First-principles data

## MnRhP (space group P$\bar{6}$2m)
PBEsol results
bulk modulus K: 209 GPa
measured: bulk modulus = 213.5 GPa (high-pressure X-ray diffraction)

## MgAl$_{2}$GeN$_{4}$ (space group I$\bar{4}$2m)
SG4 results
bulk modulus K: 183 GPa

## NiAg$_{4}$ (space group Immm)
PBEsol results
bulk modulus K: 134 GPa

## MnIrCoPb (space group F$\bar{4}$3m), in the MnIrCoGe lattice
PET-OMat-S (machine-learned potential) results
bulk modulus K: 351 GPa

## Y$_{2}$GaAlN$_{4}$ (space group C2/m)
PBEsol results
bulk modulus K: 192 GPa

## Pd$_{2}$AgCu$_{3}$ (space group I4/mmm)
PBEsol results
bulk modulus K: 169 GPa

## RhNiP (space group P4/nmm)
r2SCAN results
bulk modulus K: 238 GPa

## NS$_{2}$ (space group Im$\bar{3}$)
MACE-MPA-0+D3(BJ) (machine-learned potential) results
bulk modulus K: 19 GPa